First-principles data

GFN1-xTB (tight binding) predicts that Al2Ga3P4As in Cm (+3% strain applied along the [001] axis) has an average volume per atom of 22.6 Å^3/atom.
LDA predicts that Al3Ni5 in Cmmm (biaxially strained by -3% in the (001) plane, cell otherwise fixed) has a strain energy of 30.83 meV atom⁻¹ and an average in-plane stress (σxx + σyy)/2 (tensile > 0) of -16.38 GPa.
GGA-PBEsol gives a two-dimensional crystal of ordered MoS0.5Se1.5 (biaxially strained in plane by -1.5%) (remark: doubtful) a CBM depth below vacuum of 4.02 eV.
GGA-PBE predicts that Li2NaKSe2 in P4mm (biaxially strained by +2% in the (001) plane, cell otherwise fixed) has an average distance from each atom to its closest neighbor of 2.836 Å, a shortest center-to-vertex distance in the Na coordination polyhedron of 3.207 Å and a maximum distance from Na to its first-shell neighbors of 3.955 Å.
revPBE predicts that Pb2Tl in P6/mmm has a DOS within ~0.2 eV of EF of 0.560 states/eV per atom.
AM05 predicts that Ru3Nb3CN5 in P4mm has a DOS within ~0.4 eV of EF of 0.526 states/eV per atom and a largest on-site spin moment of 0.000 μB.
PET-OMat-S (machine-learned potential) gives Ga2NP in Amm2 (remark: doubtful: it includes the strain energy of another functional's geometry) a formation enthalpy of 0.06 eV atom⁻¹.
LDA predicts that ZnSc2SiO6 in I4/m has a formation enthalpy of -2.97 eV atom⁻¹.
GGA-PBEsol predicts that Al2PtTa in I4/mmm has a lowest optical phonon frequency at Γ (imaginary shown as negative) of 100.9 cm-1.
GGA-PBE predicts that Al2GaP2As in Imm2 has a formation enthalpy of -0.52 eV atom⁻¹.
HSE gives Ni2Rb3KO4 in Amm2 ((001) in-plane biaxial strain of -2.4%) (remark: doubtful: it includes the strain energy of another functional's geometry) a strain energy of -0.135 meV atom⁻¹.
LDA gives Ba2TiRuO6 in P4/mmm a DOS within ~0.2 eV of EF of 0.399 states/eV per atom and a largest on-site spin moment of 0.000 μB.
GGA-PBEsol gives Al4PAs2Sb in R3m an average volume per atom of 23.8 Å^3/atom.
GGA-PBE predicts that NiHfSi2 in Pmn2_1 has a maximum distance from Ni to its first-shell neighbors of 2.608 Å.
GGA-PBEsol predicts that wurtzite GaN in P63mc (-1.5% biaxial strain in the (0001) plane) (remark: without LO-TO splitting) has a highest optical phonon frequency at Γ of 691 cm-1. Experiment gives unstrained GaN (P63mc) a highest zone-centre phonon of 692 cm⁻¹ (300 K, inelastic x-ray scattering).
rev-vdW-DF2 predicts that BiTaBr in R3m (at 1 GPa) has a DOS within ~0.2 eV of EF of 0.639 states/eV per atom.
GGA-PBEsol gives SiC in P-6m2 a DOS within ~0.2 eV of EF of 0.290 states/eV per atom, an average Fermi velocity of 10.73 10⁵ m/s and a ΔE (vs. P63mc phase) of 1236 meV atom⁻¹.
LDA predicts that rock-salt SrTe in Fm-3m ((001) in-plane biaxial strain of +0.8%) (remark: doubtful) has an average electron effective mass of 0.33 m_e.
SCAN predicts that MoNb2TiN4 in P-3m1 has a DOS within ~0.2 eV of EF of 0.381 states/eV per atom.
GGA-PBE gives AlGa2N3 in P3m1 an elastic constant C33 of 385.4 GPa, an elastic constant C44 of 92.96 GPa, a VRH Poisson's ratio of 0.248, an empirical Vickers hardness estimate of 16.32 GPa, an aggregate compressional wave velocity VP of 7.982 km/s and a polycrystalline shear wave velocity of 4.619 km/s.
LDA gives TiSnPbSrO6 in I-4 (biaxially strained by +1.5% in the (100) plane, cell otherwise fixed) (remark: doubtful) an average electron effective mass of 0.58 m_e.
optB86b-vdW predicts that TiNaNBr in R3m has an average volume per atom of 16.1 Å^3/atom.
r²SCAN gives Co2Pd2GeSi in P-6m2 (remark: not the ground state; doubtful) an average volume per atom of 13.2 Å^3/atom.
LDA predicts that TiFePtNi in Pmmm has a formation enthalpy of -0.59 eV atom⁻¹.